{"compound": "tetragonal BiOBr", "space_group": "P4/nmm", "method": "r²SCAN+D4", "E_form [eV per atom]": -1.28, "measured": "formation enthalpy -297 kJ/mol"}
{"compound": "AsPd", "space_group": "P6_3/mmc, no. 194", "method": "r²SCAN+rVV10", "E_form [eV per atom]": -0.30}
{"compound": "stannic selenide", "space_group": "P4_2/nmc, no. 137", "method": "HSE06+D3", "E_form [eV per atom]": -0.37, "measured": "SnSe2 (P-3m1): formation enthalpy -124.7 kJ/mol, or -0.4308 eV/atom (298 K)"}
{"compound": "NaIn(OH)4", "space_group": "P1", "method": "r2SCAN", "E_form [eV per atom]": -1.38}
{"compound": "AuBa2Li7", "space_group": "R3m, no. 160", "method": "r²SCAN+rVV10", "E_form [eV per atom]": -0.12}
{"compound": "CaCd3O4", "space_group": "Pm-3m, no. 221", "method": "r²SCAN+rVV10", "E_form [eV per atom]": -1.81}
{"compound": "BaFS2Sb", "space_group": "Pc, no. 7", "method": "r²SCAN+rVV10", "E_form [eV per atom]": -1.99}
{"compound": "BBe7Os2Si2", "space_group": "R3m, no. 160", "method": "r2SCAN", "E_form [eV per atom]": -0.26}
{"compound": "NbNiSi", "space_group": "Pnma, no. 62", "method": "r2SCAN", "E_form [eV per atom]": -0.76}
{"compound": "sodium aluminum hexafluoride", "space_group": "P-31c, no. 163", "method": "r²SCAN+rVV10", "E_form [eV per atom]": -3.41, "measured": "Na3AlF6 (II): formation enthalpy -3309.5 kJ/mol"}
{"compound": "TiReTc", "space_group": "P-3m1", "method": "r2SCAN", "E_form [eV per atom]": -0.37}
{"compound": "Ir2MgOs", "space_group": "Imm2, no. 44", "method": "r2SCAN", "E_form [eV per atom]": -0.09}
{"compound": "AgLuS2", "space_group": "I4_1/amd, no. 141", "method": "HSE06", "E_form [eV per atom]": -1.45}
{"compound": "BNaO4Ti", "space_group": "Pnma, no. 62", "method": "r2SCAN", "E_form [eV per atom]": -2.79}
{"compound": "ClLuSe", "space_group": "P2_1/m, no. 11", "method": "PBE", "E_form [eV per atom]": -1.95}
{"compound": "BaCa2H2Pb", "space_group": "P-3m1, no. 164", "method": "r2SCAN", "E_form [eV per atom]": -0.58}
{"compound": "CN2O4Pr2Si", "space_group": "P-1, no. 2", "method": "r²SCAN+rVV10", "E_form [eV per atom]": -2.60}
{"compound": "Li2O2", "space_group": "C2/c", "method": "r2SCAN", "E_form [eV per atom]": -1.47, "measured": "Li2O2 (hexagonal, P63/mmc): formation enthalpy -632.62 kJ/mol (298 K)"}
{"compound": "CsCl-type zinc telluride", "method": "r²SCAN+rVV10", "E_form [eV per atom]": 0.27, "measured": "ZnTe (F-43m): formation enthalpy -119 kJ/mol, or -0.618 eV per atom (at 298 K)"}
{"compound": "K2CdSiS4", "space_group": "I-4", "method": "r2SCAN", "E_form [eV per atom]": -1.15}
{"compound": "LiNbB4", "space_group": "P6/mmm", "method": "r2SCAN", "E_form [eV per atom]": -0.52}
{"compound": "Ba3Ga3NbSi2O14", "space_group": "P321", "method": "PBEsol", "E_form [eV per atom]": -2.69}
{"compound": "Nb3Re", "space_group": "Immm", "method": "PBEsol", "E_form [eV per atom]": -0.19}
{"compound": "As4BeCdSi2", "space_group": "Pc, no. 7", "method": "r²SCAN+rVV10", "E_form [eV per atom]": -0.21}
{"compound": "Br6FGe2Y", "space_group": "P-6m2, no. 187", "method": "r²SCAN+rVV10", "E_form [eV per atom]": -1.26}
{"compound": "Ba2GeS", "space_group": "Pnma, no. 62", "method": "r²SCAN+rVV10", "E_form [eV per atom]": -1.53}
{"compound": "Li4Mg13P4Sr3", "space_group": "P4/nmm, no. 129", "method": "r2SCAN", "E_form [eV per atom]": -0.50}
{"compound": "LiMgZn3P3", "space_group": "Cm", "method": "r²SCAN+rVV10", "E_form [eV per atom]": -0.50}
{"compound": "O3STi2", "space_group": "C2, no. 5", "method": "r2SCAN", "E_form [eV per atom]": -2.84}
{"compound": "Ba4InSn3", "space_group": "Pmm2", "method": "r2SCAN", "E_form [eV per atom]": -0.79}
{"compound": "LaSbTe4", "space_group": "P4mm, no. 99", "method": "r²SCAN+D4", "E_form [eV per atom]": -0.82}
{"compound": "AsNaSn", "space_group": "P6_3mc, no. 186", "method": "r²SCAN+rVV10", "E_form [eV per atom]": -0.41}